First-principles data

Sn8Cd3Be4TcP16 [I-4, no. 82]; DFT-r2SCAN; shear modulus 35 GPa; Young's modulus 91 GPa
AlMgSi [Pnma, no. 62]; DFT-PBEsol; shear modulus 33 GPa; Young's modulus 85 GPa
YTa(AsO4)2(SO4) [Cc]; DFT-r2SCAN; shear modulus 21 GPa; Young's modulus 56 GPa
PtTe2 [P-3m1]; r2SCAN+D4; shear modulus 33 GPa; Young's modulus 83 GPa
Pt2Y5 [C2/c, no. 15]; DFT-r2SCAN; shear modulus 19 GPa; Young's modulus 53 GPa
TaTi15Pb16O48 [I4mm, no. 107]; DFT-r2SCAN; shear modulus 45 GPa; Young's modulus 111 GPa
Nb4Bi5NaO18 [Cm, no. 8]; DFT-r2SCAN; shear modulus 53 GPa; Young's modulus 126 GPa
Ir3Tc [P6_3/mmc, no. 194]; DFT-r2SCAN; shear modulus 177 GPa; Young's modulus 459 GPa
Er2BaSe4 [Pnma, no. 62]; r2SCAN+rVV10; shear modulus 32 GPa; Young's modulus 82 GPa
CuSr2O2Br [R-3m, no. 166]; r2SCAN+rVV10; shear modulus 20 GPa; Young's modulus 55 GPa
chromium metaphosphate [Cc, no. 9]; r2SCAN+U+rVV10; shear modulus 53 GPa; Young's modulus 128 GPa
InCdAgS3 [C222_1, no. 20]; r2SCAN+rVV10; shear modulus 14 GPa; Young's modulus 40 GPa
A15 PtTa3; DFT-r2SCAN; shear modulus 109 GPa; Young's modulus 283 GPa
Ga3InO6 [Cm, no. 8]; DFT-r2SCAN; shear modulus 56 GPa; Young's modulus 141 GPa
VTa5C6 [C2/m, no. 12]; DFT-r2SCAN; shear modulus 224 GPa; Young's modulus 544 GPa
K2PbTe2 [C2/c]; r2SCAN+rVV10; shear modulus 3 GPa; Young's modulus 9 GPa
Be2AuZr2 [P4/mbm, no. 127]; DFT-r2SCAN; shear modulus 80 GPa; Young's modulus 202 GPa
RhCrTi2 [P4/mmm, no. 123]; DFT-r2SCAN; shear modulus 89 GPa; Young's modulus 227 GPa
ZrHf2N [C2/c, no. 15]; DFT-r2SCAN; shear modulus 81 GPa; Young's modulus 207 GPa
MnP-type molybdenum monoarsenide; DFT-PBEsol; shear modulus 91 GPa; Young's modulus 236 GPa
gallium(III) selenide [P-3m1, no. 164]; r2SCAN+rVV10; shear modulus 18 GPa; Young's modulus 46 GPa [experimental value: Ga2Se3 (F-43m): Young's modulus 60.5 GPa (Berkovich nanoindentation)]
V4SrO10 [P-1, no. 2]; r2SCAN+U; shear modulus 46 GPa; Young's modulus 119 GPa
AlY [Cmcm, no. 63]; DFT-r2SCAN; shear modulus 36 GPa; Young's modulus 92 GPa
Bi2LiNa [P4/mmm, no. 123]; DFT-r2SCAN; shear modulus 14 GPa; Young's modulus 37 GPa
titanium diantimonide [I4/mcm, no. 140]; DFT-r2SCAN; shear modulus 55 GPa; Young's modulus 137 GPa
Ti3CaN4 [Pm-3m, no. 221]; r2SCAN+rVV10; shear modulus 185 GPa; Young's modulus 443 GPa
MgBe2Se3 [Cmc21]; r2SCAN+rVV10; shear modulus 35 GPa; Young's modulus 91 GPa
mariinskite (beryllium chromite); r2SCAN+U; shear modulus 127 GPa; Young's modulus 321 GPa
Zr8O2N3 [R-3m, no. 166]; DFT-r2SCAN; shear modulus 59 GPa; Young's modulus 161 GPa
calcium stannate [Pnma, no. 62]; DFT-r2SCAN; shear modulus 89 GPa; Young's modulus 227 GPa [experimental value: shear modulus 88 GPa (powder, ultrasonic interferometry)]
double perovskite IrLuSr2O6; DFT-r2SCAN; shear modulus 66 GPa; Young's modulus 174 GPa
Ti5Te4 [I4/m]; DFT-r2SCAN; shear modulus 28 GPa; Young's modulus 69 GPa